First-principles data

[BLYP+D3] Zn3Cd2Mg2O7 in R3m: cell volume per atom = 13.8 Å^3/atom
[SevenNet-0 (machine-learned potential)] copper indium oxide in P4mm, under an applied pressure of 1.5 GPa (remark: doubtful): cell volume per atom = 11.6 Å^3/atom; vs expt.: CuInO2 (R-3m) at ambient pressure: volume = 13.60 Å³/atom (diffraction)
[PBEsol] hexagonal neodymia: cell volume per atom = 14.5 Å^3/atom; vs expt.: Nd2O3 (P321): volume = 15.35 Å³/atom (diffraction)
[PET-OMat-S (machine-learned potential)] manganese(II) selenide in P6_3/mmc: cell volume per atom = 19.1 Å^3/atom; vs expt.: MnSe (P63mc): volume = 24.70 Å³/atom (diffraction)
[PBE] Hg3K2Ge2Se8 in C2: cell volume per atom = 31.8 Å^3/atom; vs expt.: Hg3K2Ge2Se8 (Aea2): volume = 28.50 Å³/atom (diffraction)
[PBEsol] Ga2VTaBe2 in P-6m2: cell volume per atom = 12.6 Å^3/atom
[PBEsol] In2Hf4CN in P-3m1: cell volume per atom = 16.8 Å^3/atom
[MACE-MPA-0 (machine-learned potential)] ordered K0.8Na0.2Cl in R-3m, (0001) biaxial strain, ε = +1.2%: cell volume per atom = 31.1 Å^3/atom
[SevenNet-0 (machine-learned potential)] In4GaP3Sb2 in R3m: cell volume per atom = 29.0 Å^3/atom
[PBEsol] SrMgCuAs2 in P3m1: cell volume per atom = 22.3 Å^3/atom
[PBE+U] Ni2EuGeSb in P4/nmm: cell volume per atom = 19.0 Å^3/atom
[MACE-MPA-0 (machine-learned potential)] ZnNaHBr2 in Pmmm: cell volume per atom = 20.3 Å^3/atom